DFT results

compound & symmetry & system & functional & remark & atomic volume [Å3/atom] & lab value \\
\hline
PdCu2 & Fd-3m & - & HSE12s & - & 13.1 & - \\
orthorhombic ZrPtSi & No. 62 & - & PBEsol & - & 16.1 & volume = 16.17 Å³/atom (295 K, diffraction) \\
BaPdO3 & P63mc & - & SevenNet-0 (machine-learned potential) & - & 15.9 & - \\
orthorhombic CsRbPdF$_{4}$ & No. 47 & - & WC & - & 22.3 & - \\
tetragonal Si$_{5}$C$_{3}$Ge$_{2}$ & No. 119 & - & HISS & - & 13.7 & - \\
trigonal Ge$_{3}$Ga$_{3}$Sb$_{3}$SeS$_{2}$ & No. 157 & -2% uniaxial strain parallel to [11$\bar{2}$0] & rVV10 & - & 27.0 & - \\
orthorhombic Au$_{2}$AgAl & No. 65 & - & PET-OMAD-S (machine-learned potential) & - & 16.4 & - \\
hexagonal Y$_{2}$AuZnSi$_{2}$ & No. 187 & - & SevenNet-0 (machine-learned potential) & - & 20.4 & - \\
monoclinic Co$_{5}$Ge & No. 10 & - & PBEsol & doubtful: it relaxed to a cell whose proportions differ from the given one's by over 8% & 10.7 & - \\
monoclinic Zn$_{3}$CdHg$_{2}$Se$_{4}$Te$_{2}$ & No. 8 & - & r²SCAN & - & 27.8 & - \\
LaNiO2 & P4/mmm & - & PBEsol & - & 12.6 & - \\
tetragonal WSi & No. 129 & - & LDA & - & 13.7 & - \\